{"compound": "TaNbN2", "space_group": "P321, #150", "method": "RPBE", "remark": "doubtful: it includes the strain energy of another functional's geometry", "enthalpy of mixing ΔH_mix from the P-62m end members TaN and NbN [meV/atom]": -2.462}
{"compound": "TaNiAl2", "space_group": "I-4m2", "system": "(100) surface, 3.8 Å film", "method": "PW91", "remark": "doubtful", "near-Fermi-level density of states (DOS, window half-width ≈ 0.2 eV) [states/eV per atom]": 0.558}
{"compound": "AlNO4 (100) surface", "space_group": "P2_1, #4", "system": "11.6 Å thick", "method": "hybrid DFT (HSE06)", "EA [eV]": 4.90}
{"compound": "RuNiSi4", "space_group": "C2/m", "system": "(100) surface, 12.5 Å film", "method": "DFT-PBE", "work function φ [eV]": 4.96}
{"compound": "KBiS2", "space_group": "R-3m", "system": "(10-10) surface, 7.2 Å film", "measured": "bulk KBiS2 (alloy, Fm-3m): band gap = 1.23 eV (diffuse reflectance)", "method": "DFT (r2SCAN)", "computed smallest direct gap [eV]": 0.322}
{"compound": "As2Te3", "space_group": "C2/m", "system": "sheet, 2 layers", "method": "PBE+D3(BJ)", "energy of cleavage [J m⁻²]": 0.60}
{"compound": "ZrSi2 (001) surface", "space_group": "Fddd, #70", "system": "8.9 Å thick", "measured": "ZrSi2 (Cmcm): work function = 3.95 eV", "method": "DFT-PBEsol", "work function φ [eV]": 3.39}
{"compound": "HfZr2CN2", "space_group": "Immm", "system": "(001) surface, 9.8 Å film", "method": "revPBE", "computed band gap [eV]": 0.00}
{"compound": "AsPTe3", "space_group": "C2/m, #12", "system": "nanosheet, 2 layers thick", "method": "PBE+D3(BJ)", "computed smallest direct gap [eV]": 0.575}
{"compound": "L12 MnPt3 (111) surface", "space_group": "Pm-3m, #221", "system": "8.9 Å thick", "method": "DFT-PBEsol", "maximum spin magnetic moment on a single atom [μB]": 3.904}
{"compound": "β-SbO2 (100) surface", "system": "8.7 Å thick", "method": "DFT (LDA)", "E_surf [J m⁻²]": 1.54}
{"compound": "wurtzite-derived β-CuGaO2", "system": "neutral O vacancy (site 1 of 2), 32-atom supercell, elemental reference states", "method": "MACE-MPA-0 (machine-learned potential)", "defect formation enthalpy ΔHf [eV]": 3.05}
{"compound": "face-centered cubic Sn (110) surface", "system": "5.1 Å thick", "method": "DFT-PBE", "⟨dNN⟩ [Å]": 3.184, "extent of the slab's atomic coordinates along the surface normal [Å]": 3.106, "shortest nearest-neighbor distance [Å]": 3.106}
{"compound": "In2GaAl3Te6", "system": "nanosheet", "method": "revPBE", "remark": "doubtful: it includes the strain energy of another functional's geometry", "ΔE_mix vs. isostructural 2D GaAlTe2 and 2D InAlTe2 [meV/atom]": -0.728}
{"compound": "BaAl4", "space_group": "I4/mmm", "system": "neutral Al vacancy (4-fold site), under +1.5% of biaxial strain in the (001) plane, 25-atom cell, Al-rich", "method": "SCAN", "remark": "doubtful: it includes the strain energy of another functional's geometry", "defect formation enthalpy ΔHf [eV]": 1.18}
{"compound": "cubic BaTiO3", "space_group": "Pm-3m, #221", "measured": "BaTiO3 (P4mm): longitudinal speed of sound = 5.65 km/s (293 K, sample density 5.5 g/cm3), transverse speed of sound = 2.9 km/s", "method": "DFT (LDA)", "longitudinal sound velocity vl (polycrystalline) [km s⁻¹]": 7.577, "transverse wave speed cT in a polycrystalline solid [km s⁻¹]": 4.454, "elastic Debye temperature θD [K]": 636.9}
{"compound": "Cu2Ag2In3Sn", "space_group": "Pmm2, #25", "method": "DFT-PBE", "E_f [eV/atom]": 0.04}
{"compound": "In2GaAlO6", "space_group": "P-6m2, #187", "system": "neutral In vacancy, 30 atoms per supercell", "method": "PBEsol+D3(BJ)", "net spin magnetization integrated over the cell [μB]": 3, "maximum spin magnetic moment on a single atom [μB]": 0.358}
{"compound": "NbSe2", "system": "nanosheet", "method": "DFT-PBE", "remark": "doubtful", "near-Fermi-level density of states (DOS, window half-width ≈ 0.4 eV) [states/eV per atom]": 0.711}
{"compound": "Li2CrO3", "space_group": "Cc, #9", "method": "DFT (LDA)", "remark": "doubtful: it includes the strain energy of another functional's geometry", "E_f [eV/atom]": -2.40}
{"compound": "KF (110) surface", "space_group": "Fm-3m, #225", "system": "9.4 Å thick", "measured": "bulk KF (NaCl structure, Fm-3m): band gap = 11.0 eV (approximate value)", "method": "HSE06@PBE", "computed band gap [eV]": 6.64}
{"compound": "Fe2O3", "space_group": "R-3c", "measured": "Fe2O3 (γ, Fd-3m): saturation moment per atom = 0.46 μB (extrapolated to 0 K)", "method": "DFT-PBE", "magnetization M [μ_B/atom]": 0.40}
{"compound": "TiMoSe2Te2", "space_group": "P3m1, #156", "system": "neutral Te antisite on the Se site (next to 3 Mo), 24 atoms per supercell", "method": "rev-vdW-DF2", "near-Fermi-level density of states (DOS, window half-width ≈ 0.4 eV) [states/eV per atom]": 0.464}
{"compound": "LiInO2", "space_group": "I41/amd", "system": "(001) surface, 4.8 Å film", "method": "PBE+D3(BJ)", "remark": "doubtful: it includes the strain energy of another functional's geometry", "E_surf [J m⁻²]": 1.05}